Calculated properties

HSE06 run on Sr₂ZnTeO₆ [P2₁/c, No. 14] finished: formation energy = -2.05 eV atom⁻¹
r2SCAN run on Ti₈C₅ [R3̄m, No. 166] finished: formation energy = -0.85 eV atom⁻¹
HSE06 run on ScMo₂O₆ [P4₂/mnm, No. 136] finished: formation energy = -2.36 eV atom⁻¹
HSE06 run on ZnSn(BO3)2 [R-3] finished: formation energy = -2.08 eV atom⁻¹
HSE06+D3 run on PbSnS₂ [Pmn2₁, No. 31] finished: formation energy = -0.56 eV atom⁻¹
r²SCAN+rVV10 run on CdZn₃S₄ [P4̄3m, No. 215] finished: formation energy = -0.91 eV atom⁻¹
r²SCAN+rVV10 run on BaSeF₆ [R3̄m, No. 166] finished: formation energy = -2.72 eV atom⁻¹
HSE06 run on AgInMo₂O₈ (silver indium molybdate) [C2/c, No. 15] finished: formation energy = -1.67 eV atom⁻¹
r²SCAN+rVV10 run on Nb₂Te₃ [P2₁/m, No. 11] finished: formation energy = -0.54 eV atom⁻¹
r²SCAN+rVV10 run on Mg₃Hg₂Te₅ [I4̄m2, No. 119] finished: formation energy = -0.68 eV atom⁻¹
r²SCAN+rVV10 run on BiCuOS (bismuth copper oxysulfide) [P4/nmm, No. 129] finished: formation energy = -0.81 eV atom⁻¹
r²SCANh run on Ag₁₆Ga₈B₈SeS₃₁ [P1, No. 1] finished: formation energy = -0.51 eV atom⁻¹
r2SCAN run on Zr₄AlSi [I422, No. 97] finished: formation energy = -0.60 eV atom⁻¹
r²SCAN+rVV10 run on SrIr4Bi12 [Im-3] finished: formation energy = -0.17 eV atom⁻¹
r2SCAN run on Mo₃Ge [P4₂/nbc, No. 133] finished: formation energy = 0.01 eV atom⁻¹ [measured: Mo3Ge (Pm-3n): formation enthalpy = -21 kJ/mol]
r²SCAN+rVV10 run on MgAl₂GeN₄ [Pmn2₁, No. 31] finished: formation energy = -1.23 eV atom⁻¹
r2SCAN run on BaYAgSe₃ [Cmcm, No. 63] finished: formation energy = -1.81 eV atom⁻¹
r2SCAN run on Zr₄AuIn₃ [P4/mmm, No. 123] finished: formation energy = -0.47 eV atom⁻¹
r2SCAN run on Mo3Sb7 [Im-3m] finished: formation energy = 0.00 eV atom⁻¹
r2SCAN run on BaPd₃Tl₂ [P6mm, No. 183] finished: formation energy = -0.49 eV atom⁻¹
r2SCAN run on Nd₂PtSi₂ [C2/m, No. 12] finished: formation energy = -1.06 eV atom⁻¹
r²SCAN0 run on Ca₂₄Mg₇ScO₃₂ [Fmmm, No. 69] finished: formation energy = -3.07 eV atom⁻¹
r²SCAN+rVV10 run on AgZn₂AlTe₄ [I4̄, No. 82] finished: formation energy = -0.45 eV atom⁻¹
r2SCAN run on NbCoB₃ [Cmcm, No. 63], non-spin-polarized finished: formation energy = -0.57 eV atom⁻¹
r²SCANh run on IrGa₃ [P4₂/mnm, No. 136] finished: formation energy = -0.44 eV atom⁻¹ [measured: formation enthalpy = -165 kJ/mol (298 K, direct synthesis calorimetry)]
r2SCAN run on Gd₂CoSi₂ [C2/m, No. 12] finished: formation energy = -0.72 eV atom⁻¹
r2SCAN run on Sc₂HfO₅ [Cmcm, No. 63] finished: formation energy = -3.82 eV atom⁻¹
r2SCAN run on Pu₆HfO₁₂ [R3̄, No. 148] finished: formation energy = -3.58 eV atom⁻¹
r2SCAN run on BaAgP [P6₃/mmc, No. 194] finished: formation energy = -0.89 eV atom⁻¹
r2SCAN run on Sr₂HfS₄ [Pbca, No. 61] finished: formation energy = -2.15 eV atom⁻¹
r2SCAN run on Y₇Zr₈TiN₁₆ [P1̄, No. 2], non-spin-polarized finished: formation energy = -1.94 eV atom⁻¹
r2SCAN run on V₄₇WN₂₄ [Cm, No. 8] finished: formation energy = -1.07 eV atom⁻¹